DFT results

At the MS2 level, HfZr2Nb2N5 (I4mm) shows a volume per atom of 11.3 Å^3/atom.
At the rev-vdW-DF2 level, Y2Ge2O5 (#164) shows a volume per atom of 14.7 Å^3/atom.
According to BLYP, Li4Na2HgPb (#123) has a volume per atom of 21.4 Å^3/atom.
At the DFT (PBEsol) level, Hf2MoTiO8 (#111) shows a volume per atom of 10.3 Å^3/atom.
According to DFT (LDA), Li2AgSn (#225) has a volume per atom of 15.7 Å^3/atom. As measured, Li2AgSn (Fm-3m) has a volume of 17.68 Å³/atom (diffraction).
At the DFT (PBE) level, B1 MgSe shows a volume per atom of 20.9 Å^3/atom.
According to DFT (PBE), NaLaPb2O6 (#38) has a volume per atom of 15.8 Å^3/atom.
At the DFT (PBE) level, Ta5NbN6 (Cm) shows a volume per atom of 11.6 Å^3/atom.
According to DFT (PBEsol), CdZn2Te3 (#156) has a volume per atom of 29.9 Å^3/atom.
At the MACE-MPA-0 (machine-learned potential) level, B2 AlRh shows a volume per atom of 13.5 Å^3/atom.
According to bond-order (force field), Cd8Se3Te5 (#6) (ordering with Pm symmetry, 54% of pairs unlike) has a volume per atom of 31.5 Å^3/atom.
According to PET-MAD-S 1.6 (machine-learned potential), CsAsI4 (Cmmm) has a volume per atom of 50.4 Å^3/atom.
According to PET-OMAD-S (machine-learned potential), ZrSi5N8 (#6) has a volume per atom of 11.5 Å^3/atom.
According to DFT (PBE), Ho3Fe2Rh2Ge4 (#71) has a volume per atom of 18.3 Å^3/atom.
According to DFT (r2SCAN), TiO2 (#152) has a volume per atom of 19.8 Å^3/atom. In the lab, TiO2 (P42/mnm) shows a volume of 10.41 Å³/atom (diffraction).
According to DFT (PBEsol), TaNbO5 (#107) (P = 2 GPa) has a volume per atom of 18.6 Å^3/atom.
At the DFT (PBE) level, Ga4P3As (#115) shows a volume per atom of 21.5 Å^3/atom.
According to TPSS, CdZn2S3 (#156) (-2.4% axial strain in the [1-100] direction) has a volume per atom of 21.5 Å^3/atom.
According to DFT (PBEsol), TiCrN2 (P4/mmm) has a volume per atom of 8.9 Å^3/atom.
According to DFT (PBE), Cu11Ni (#187) has a volume per atom of 11.9 Å^3/atom.
According to optB88-vdW, Zn5S4Se (#119) has a volume per atom of 21.1 Å^3/atom.
According to SevenNet-l3i5 (machine-learned potential), Mg2CdZnO4 (P4mm) has a volume per atom of 11.1 Å^3/atom.
According to DFT (PBEsol), InAlSb2 (#156) has a volume per atom of 31.6 Å^3/atom.
At the Stillinger-Weber (force field) level, Cd4S3Se (#156) (biaxial ε_∥ = -1.5%, (0001) plane) shows a volume per atom of 25.0 Å^3/atom.
At the DFT (r2SCAN) level, TiMo (#65) shows a volume per atom of 15.8 Å^3/atom.
According to MACE-MPA-0 (machine-learned potential), Hf3Nb5N8 (#42) (biaxial ε_∥ = -3%, (001) plane) has a volume per atom of 10.7 Å^3/atom.
According to DFT (PBE), Ga8P5As3 (#6) has a volume per atom of 21.9 Å^3/atom.
According to DFT (LDA), CdSnO2 (P4/nmm) has a volume per atom of 19.1 Å^3/atom.
At the PBE+D3(BJ) level, beta-NaS (P63/mmc) (-1% uniaxial strain along [0001]) shows a volume per atom of 21.1 Å^3/atom. When unstrained NaS (R-3m) is measured, the volume is 26.23 Å³/atom (diffraction).
According to DFT (LDA), LaGa6 (#221) has a volume per atom of 27.4 Å^3/atom.
According to DFT (PBE), Sc3InAlN5 (#44) has a volume per atom of 11.3 Å^3/atom.
At the DFT (PBE) level, TiW (Cmmm) (+3% biaxial strain in the (010) plane) shows a volume per atom of 16.7 Å^3/atom.